Compound & Symmetry & Case & Functional & Remark & Volume [Å³ per atom] & measured \\
\hline
bismuth selenide (Bi2Se3) & R-3m & at 2 GPa & GFN1-xTB (tight binding) & - & 24.1 & Bi2Se3 (R-3m) at ambient pressure: volume 28.38 Å³/atom (diffraction) \\
WHfSSe2Te & P3m1 & - & rev-vdW-DF2 & - & 23.1 & - \\
silica (SiO2) & C2 & - & BKS (force field) & - & 17.6 & SiO2 (P3221): volume 12.56 Å³/atom (298 K, diffraction) \\
CdHg4Se2Te3 & C2/m & at 1.5 GPa & r²SCAN & - & 26.0 & - \\
Ca2LuNi7P3 & I-4m2 & - & MACE-MPA-0 (machine-learned potential) & - & 14.9 & - \\
SrFe2O4 & Imma & - & PBEsol & - & 12.3 & SrFe2O4 (P21/c): volume 14.32 Å³/atom (diffraction) \\
AuScO2 & R-3m & - & r²SCAN & - & 13.8 & - \\
Ba2SrP2O8 & R-3m & - & PET-OMat-S+D3(BJ) (machine-learned potential) & - & 14.3 & - \\
Co2PdPtMn8 & C2/m & - & PBEsol & doubtful & 11.6 & - \\
Co12Cu3Pd & P-6m2 & - & PBEsol & - & 10.8 & - \\
TaCo6Ti5 & Cmmm & at 10 GPa & SevenNet-l3i5 (machine-learned potential) & - & 12.7 & - \\
CdHg3Zn4Se8 & P3m1 & +1.6% biaxial strain in the (10-10) plane & r²SCAN & - & 26.3 & - \\
Pb5SnS6 & P2/m & - & BEEF-vdW & - & 27.4 & - \\
CrPtPdNi & P2/m & -0.8% biaxial strain in the (010) plane & PBEsol & - & 13.2 & - \\
Ti2VIr2CoAl2 & P-4m2 & P-4m2 order with 33% unlike pairs & PBEsol & - & 13.5 & - \\
Al3NiRh & P3m1 & - & MS0 & - & 14.4 & - \\
Ca2HfBiO6 & P21/c & - & SevenNet-l3i5 (machine-learned potential) & - & 13.9 & - \\
V2Ir & I4/mmm & - & rMS-RPBEl & - & 13.4 & - \\
MnGa2SbO8 & Cmmm & at 5 GPa & r²SCAN & - & 10.0 & - \\
CH3SiNO & Pnma & at 6 GPa & rVV10 & - & 9.5 & - \\
Na2In2S3Te & C2 & - & PET-OMat-S (machine-learned potential) & - & 30.0 & - \\
MoTa2W5 & Pm & - & MACE-MPA-0 (machine-learned potential) & - & 16.5 & - \\
Pd8Ga6SnGe & R3 & -0.5% biaxial strain in the (0001) plane & BEEF-vdW & - & 16.1 & - \\
TaNbAu6Zn4 & P4/mmm & at 5 GPa & PBEsol & - & 15.5 & - \\
LaPtAlO6 & P312 & -2% biaxial strain in the (10-10) plane & MACE-MPA-0 (machine-learned potential) & - & 12.9 & - \\
9R-barium germanate & R-3m & - & SevenNet-0 (machine-learned potential) & - & 13.7 & - \\
CoCuSn6 & R-3 & - & PBEsol & - & 22.6 & - \\
Ba3GeO5 & P-43m & - & MS2 & - & 19.3 & - \\
SrMgZnSi2 & I-4 & - & PET-OMat-S (machine-learned potential) & - & 21.1 & - \\
HgMg2S2Te & P3m1 & +0.5% uniaxial strain along [0001] & vdW-DF3-opt1 & - & 26.7 & - \\
FeCo2Ga & Fm-3m & at 4.5 GPa & r²SCAN & - & 11.1 & FeCo2Ga (Fm-3m) at ambient pressure: volume 11.80 Å³/atom (diffraction) \\
SrLa4Mg & P4/mmm & - & HISS & - & 39.9 & - \\